PBE+D3(BJ) run on Sr₃Fe₂O₅Br₂ (space group I4/mmm, No. 139) (remark: not the ground state) finished: lattice constant a = 3.911 Å, lattice constant c = 25.64 Å [observed: a = 3.955, c = 25.415 Å (diffraction)]
GGA-PBE run on CoNiSi₂ (space group Pmc2₁, No. 26) finished: lattice constant a = 3.128 Å, lattice constant b = 5.829 Å, lattice constant c = 5.246 Å, density = 6.035 g/cm³, mean distance to the nearest neighbour = 2.279 Å, shortest distance between two atoms = 2.262 Å
GGA-PBE run on CuAu-ordered Ga₂PAs (space group P4̄m2, No. 115), at a (001) biaxial strain of +1% finished: lattice constant a = 4.017 Å, lattice constant c = 5.581 Å
GGA-PBEsol run on GeSi₃ (space group Cm, No. 8), Sb_Si center (site 6 of 9), substituted fraction x = 1/18 finished: lattice constant a = 20.27 Å, lattice constant b = 3.909 Å, lattice constant c = 6.770 Å, mean distance from the doped site to its 4 nearest neighbours = 2.581 Å, change in volume per atom = 2.039 %
GGA-PBEsol run on HfPdSi (space group Pnma, No. 62) finished: lattice constant a = 6.531 Å, lattice constant b = 3.859 Å, lattice constant c = 7.531 Å, density = 10.95 g/cm³, mean distance to the nearest neighbour = 2.552 Å, shortest distance between two atoms = 2.469 Å [observed: a = 6.57, b = 3.874, c = 7.565 Å (diffraction, on the paper's own axes)]
GGA-PBE run on CaInAl₂As (space group P3m1, No. 156), Pb_Al center (4-fold site), substituted fraction x = 1/12 finished: lattice constant a = 4.435 Å, lattice constant c = 7.400 Å, mean distance from the doped site to its 4 nearest neighbours = 2.934 Å, change in volume per atom = 2.587 %
r²SCAN run on CaCuP (space group P6₃/mmc, No. 194), Pb_Cu center, substituted fraction x = 1/8 finished: lattice constant a = 4.046 Å, lattice constant c = 8.225 Å, mean distance from the doped site to its 3 nearest neighbours = 2.647 Å, change in volume per atom = 5.770 %
PBE+D3(BJ) run on orthorhombic SiS₂ (space group Ibam, No. 72) finished: lattice constant a = 5.394 Å, lattice constant b = 9.551 Å, lattice constant c = 5.520 Å [observed: a = 5.564 Å (structure determination, on the paper's own axes)]